Crystal	Space group	System	experimental value	Method	Remark	Result
ordered NiSi0.25Ge0.75	Pmn21	-1.5% uniaxial strain along [001]	-	r2SCAN	-	lattice constant a 3.422 Å; lattice constant b 10.62 Å; lattice constant c 5.663 Å; density 7.755 g/cm³; mean distance to the nearest neighbour 2.307 Å; shortest distance from Si to its first shell of neighbours 2.258 Å
TlGaSeTe	P4/mbm	-	-	WC	doubtful: it includes the strain energy of another functional's geometry	energy relative to the Fmmm order -4.174 meV/atom
ordered Cd0.2Zn0.8S	P3m1	+2% biaxial strain in the (0001) plane	Cd0.2Zn0.8S (alloy, F-43m): band gap = 3.25 eV (film, 190 nm, optical absorption)	HSE06@PBE	-	calculated band gap 2.54 eV
body-centered cubic Nb	-	at 5 GPa	-	PBE	-	density of states within about 0.2 eV of the Fermi level 1.503 states/eV per atom; mean Fermi velocity 5.660 10⁵ m/s
Mg3Cu3S5Se	P3m1	-	-	PBEsol	-	density of states within about 0.4 eV of the Fermi level 0.524 states/eV per atom
CdSn2O3	P4/nmm	on the lattice of MgSn2O3	-	rev-vdW-DF2	-	mean distance to the nearest neighbour 2.213 Å; mean distance from the Cd site to its 4 nearest neighbours 2.167 Å
HfTaC2	P4/mmm	on the lattice of TiTaC2	-	PBE	-	elastic constant C13 159.0 GPa; elastic constant C33 930.7 GPa; elastic constant C44 209.2 GPa; Poisson's ratio (Hill average) 0.234; longitudinal speed of sound in a polycrystal 7.175 km/s; transverse speed of sound in a polycrystal 4.225 km/s
ZrGeO4	P-4m2	-	ZrGeO4 (I41/a): volume = 10.41 Å³/atom (diffraction)	MACE-MPA-0 (machine-learned potential)	-	volume 11.0 Å³ per atom
Ti2TaPd3Ge3	Amm2	+3% biaxial strain in the (100) plane, other dimensions held	-	PBEsol	-	density of states within about 0.2 eV of the Fermi level 0.569 states/eV per atom
ordered Ta0.75Nb0.25P	Pmm2	-	-	SCAN	doubtful: it includes the strain energy of another functional's geometry	energy of formation -0.95 eV per atom
HfNbS4	-	sheet, +2.4% uniaxial strain along a shortest lattice vector, other dimensions held	-	PBEsol	-	work function 5.45 eV
ZrB12	Fm-3m	-	-	PBE	-	density of states within about 0.4 eV of the Fermi level 0.100 states/eV per atom
In2AlN3	P3m1	+2% biaxial strain in the (10-10) plane, other dimensions held	-	PBEsol	doubtful: the gap is so narrow that the bands may be crossed or inverted	calculated band gap 0.04 eV
CuAu-ordered Ga0.5Al0.5As	P-4m2	+3% uniaxial strain along [100], other dimensions held	-	GFN1-xTB (tight binding)	-	energy relative to the unstrained cell 6.238 meV/atom; uniaxial stress, positive in tension 2.792 GPa
Fe2Mo	P63/mmc	-1% uniaxial strain along [11-20]	-	PBE	doubtful	net moment 0.39 μB per atom
W2MoO9	Cmmm	+3% uniaxial strain along [001], other dimensions held	-	SevenNet-0 (machine-learned potential)	-	energy relative to the unstrained cell 20.93 meV/atom; uniaxial stress, positive in tension 14.97 GPa
antifluorite Mg2Si	-	-	bulk modulus = 57 GPa	r2SCAN+SOC	-	bulk modulus 59 GPa
Hf2TiVO8	Cm	-1% biaxial strain in the (100) plane	-	r2SCAN	-	volume 12.9 Å³ per atom
AuCuSn8	C222	-0.5% uniaxial strain along [010]	-	PBE	-	lattice constant b 11.66 Å
ordered Li9Sn2.5Si1.5	P3m1	on the lattice of Li18Si3Ge5	-	PBE	-	mean distance to the nearest neighbour 2.554 Å; mean distance from the Sn site to its first shell of neighbours 2.849 Å
ordered Al0.5In0.5N	P-4m2	on the lattice of ScInN2	Al0.5In0.5N (alloy, wurtzite, P63mc): optical gap = 2.56 eV (film, sputtered on sapphire, degenerate n-type 10^20-10^21 cm-3, Burstein-Moss shifted)	PBE0	-	calculated band gap 1.96 eV
In3Cu5O4	Cm	-3% biaxial strain in the (010) plane, other dimensions held	-	PBEsol	-	mean distance to the nearest neighbour 1.894 Å; shortest distance from O to its first shell of neighbours 1.773 Å; longest distance from O to its first shell of neighbours 1.865 Å
Y2GaAlN4	P2/m	on the lattice of Y2ScAlN4	-	r2SCAN	without LO-TO splitting	top optical phonon 591 cm⁻¹
ordered InAs0.5Sb0.5	R3m	-1% uniaxial strain along [1-100]	-	MACE-MPA-0 (machine-learned potential)	-	energy relative to the unstrained cell 0.503 meV/atom; uniaxial stress, positive in tension -0.491 GPa
CuSbS2	Pnma	+3.6% shear strain between [100] and [001]	-	PBEsol	-	mean distance to the nearest neighbour 2.322 Å; shortest distance from S to its first shell of neighbours 2.256 Å; longest distance from S to its first shell of neighbours 2.487 Å
ordered PdGe0.25Si0.75	P21	-	-	PET-OMat-S (machine-learned potential)	-	shear modulus (Hill average) 46.72 GPa; Young's modulus (Hill average) 125.8 GPa; Poisson's ratio (Hill average) 0.346; longitudinal speed of sound in a polycrystal 5.035 km/s; transverse speed of sound in a polycrystal 2.443 km/s; elastic Debye temperature 328.2 K
ScGe2SbSe5	P3m1	+1.5% uniaxial strain along [1-100]	-	rev-vdW-DF2	-	energy relative to the unstrained cell 1.075 meV/atom; uniaxial stress, positive in tension 0.906 GPa
InAlSe3	R-3c	-	-	PBE	-	lattice constant a 6.797 Å; lattice constant c 17.68 Å; density 5.334 g/cm³; mean distance to the nearest neighbour 2.585 Å
TaWMo2S8	P3m1	-	-	LDA (VWN)	doubtful	density of states within about 0.4 eV of the Fermi level 0.175 states/eV per atom
CaF2	Pmc21	+1.12% shear strain between [100] and [010]	-	PBE	-	energy relative to the unstrained cell 0.086 meV/atom; shear stress 0.163 GPa
BaAlBO3F2	P-62c	+1.5% uniaxial strain along [0001], other dimensions held	-	PBEsol	-	energy relative to the unstrained cell -0.035 meV/atom; uniaxial stress, positive in tension 1.407 GPa
Ni2Cu2InGa	P-6m2	-	-	MACE-MPA-0 (machine-learned potential)	-	bulk modulus 134 GPa